WMoSe2Te2 (P-6m2), +1.5% uniaxial strain along [1-100] / rVV10 / a-axis length: 3.504 Å / length of lattice vector c: 13.70 Å / mass per unit volume: 7.971 g/cm^3 / average distance from each atom to its closest neighbor: 2.671 Å / shortest W–X distance (X in the first shell): 2.599 Å / longest center-to-vertex distance in the W coordination polyhedron: 2.613 Å
Sr2ZnN2 (I4/mmm), +2% biaxial strain in the (001) plane, other dimensions held / GGA-PBEsol (remark: without LO-TO splitting) / highest Γ-point phonon frequency: 659 cm⁻¹
K5AgS3 (P-62m) / DFT-LDA / electron band mass: 0.29 m₀
NaLiVO2 (Cm), -0.75% uniaxial strain along [010] / GGA-PBE / a-axis length: 5.182 Å / b lattice parameter: 2.935 Å / length of lattice vector c: 8.179 Å / mass per unit volume: 3.014 g/cm^3 / average distance from each atom to its closest neighbor: 2.072 Å / shortest Li–X distance (X in the first shell): 1.977 Å
InGa₂AlSe₆ (No. 146) / revPBE+D3(BJ) (remark: doubtful: it includes the strain energy of another functional's geometry) / enthalpy of formation: -0.53 eV per atom
RbLiTa₂O₆ (No. 225) / GGA-PBE / electron band mass: 0.40 m₀
Pd₃Bi₂S₂ (No. 166), applied [0001]–[11̄00] shear of +3.6% / SevenNet-0 (machine-learned potential) / E_strained − E_unstrained: 1.220 meV atom⁻¹ / shear component of the stress tensor: 0.510 GPa
CaCd₂As₂ (No. 164), ε_biax = -1.5% in the (0001) plane, all other strains zero / GGA-PBE (remark: without LO-TO splitting) / highest Γ-point phonon frequency: 185 cm⁻¹
Ba₂LaAg₅Te₆ (No. 12) / MS2 / electron band mass: 0.53 m₀
LiLaBi2 (P4/nmm), -1.5% uniaxial strain along [110] / PET-OMat-S (machine-learned potential) / E_strained − E_unstrained: 1.861 meV atom⁻¹ / longitudinal stress in uniaxial tension (+) or compression (−): -1.280 GPa
VSiCSn (R3m) / vdW-DF-C09 / net magnetic moment μ: 0.36 μB/atom
Al₄TeSe₂S (No. 156) / r²SCAN (remark: doubtful: it includes the strain energy of another functional's geometry) / enthalpy of formation: -0.74 eV per atom
Ba2LaTaO6 (C2/m) / GGA-PBEsol / volume per atom: 16.0 A^3/atom
TlAlF4 (P4/mmm) / GGA-PBEsol / mass per unit volume: 6.075 g/cm^3 / average distance from each atom to its closest neighbor: 1.987 Å / a-axis length: 3.646 Å / length of lattice vector c: 6.319 Å / shortest distance between thallium and a neighbouring atom: 2.922 Å; vs measured: density = 6.09 g/cm³ (tetragonal), a = 3.61, c = 6.37 Å (KAlF4 type)
VW2TaO8 (Cmm2) / r²SCAN / volume per atom: 11.0 A^3/atom
Ti₃Hf₂C₂N₃ (No. 44), biaxially strained by +2% in the (001) plane / r²SCAN / a-axis length: 3.183 Å / b lattice parameter: 4.503 Å / length of lattice vector c: 15.40 Å / mass per unit volume: 8.525 g/cm^3 / average distance from each atom to its closest neighbor: 2.185 Å / shortest Hf–X distance (X in the first shell): 2.228 Å
VPtNi (No. 44) / RPBE (remark: doubtful: it includes the strain energy of another functional's geometry) / enthalpy of formation: -0.43 eV per atom
CdTeMoO₆, ultrathin sheet, +1.5% in-plane uniaxial strain perpendicular to the shortest lattice vector / DFT-LDA / IP: 8.19 eV
Ba₂SnTiO₆ (No. 225), biaxially strained by +2% in the (001) plane / GGA-PBE / mass per unit volume: 6.307 g/cm^3 / average distance from each atom to its closest neighbor: 2.195 Å / shortest Ti–X distance (X in the first shell): 1.966 Å / longest center-to-vertex distance in the Ti coordination polyhedron: 2.038 Å / strain component in the direction normal to (001): -1.294 %
Ba₃Mn₂O₈ (No. 166) / GGA-PBEsol / electron band mass: 1.64 m₀
La2ScAlO6 (R-3) / GGA-PBEsol / volume per atom: 11.9 A^3/atom
BaSnF4 (P21), on the lattice of PbSnF4 / HSEsol / computed smallest direct gap: 5.090 eV
Ru₃Co₄Ni (No. 38) / GGA-PBEsol / net magnetic moment μ: 0.69 μB/atom
GaN (No. 194) / vdW-DF2 / volume per atom: 17.8 A^3/atom; vs measured: GaN (P63mc): volume = 11.52 Å³/atom (diffraction)
Al₄PSb₃ (No. 25), ε_biax = +2% in the (001) plane, all other strains zero / GGA-PBE / E_strained − E_unstrained: 8.373 meV atom⁻¹ / mean in-plane stress σ_∥ (positive = tensile): 2.321 GPa
GaAlP₂ (No. 160), biaxially strained by +1.2% in the (0001) plane / PET-OMAD-S (machine-learned potential) / volume per atom: 20.7 A^3/atom
FeNi (No. 221) / DFT-LDA (remark: doubtful: it includes the strain energy of another functional's geometry) / enthalpy of formation: 0.15 eV per atom
Ga3As2Sb (P3m1), +4.5% shear strain between [11-20] and [1-100] / MS2 / E_strained − E_unstrained: 5.951 meV atom⁻¹ / shear component of the stress tensor: 1.799 GPa
W4AlC3 (P63/mmc) / rev-vdW-DF2 / average DOS within approximately ±0.4 eV of the Fermi level: 0.570 states/eV per atom
Nowotny–Juza LiCdP / r2SCAN+rVV10 / electron band mass: 0.11 m₀
LiNa₂CuSe₂ (No. 187), biaxially strained by -0.5% in the (0001) plane / SevenNet-l3i5 (machine-learned potential) (remark: without LO-TO splitting) / highest Γ-point phonon frequency: 432 cm⁻¹
β-Sn₃N₄ / DFT-LDA / computed smallest direct gap: 0.258 eV; vs measured: Sn3N4 (Fd-3m): band gap = 1.6 eV (powder, soft X-ray absorption and emission spectroscopy)